DFT results

optB86b-vdW predicts that BiSiTe3 in P-31m has a ρ<sub>calc</sub> of 6.17 g/cm^3 and a formation energy ΔE<sub>cp</sub> relative to the most competing phases of -38 meV/atom.

r2SCAN+rVV10 predicts that Ba(BF<sub>4</sub>)F in Pmn2<sub>1</sub>, orthorhombic has a magnetization M of 0.00 Bohr magnetons per atom.

In experiments on FeBe2 (P63/mmc), the saturation moment per atom is 0.6467 μB (5 K, magnetization). r²SCAN gives C14 FeBe2 in P63/mmc a magnetization M of 0.71 Bohr magnetons per atom.

r²SCAN gives a (210)-oriented surface of LuPt in Pnma, orthorhombic a surface energy per unit area of 1.23 J/m2.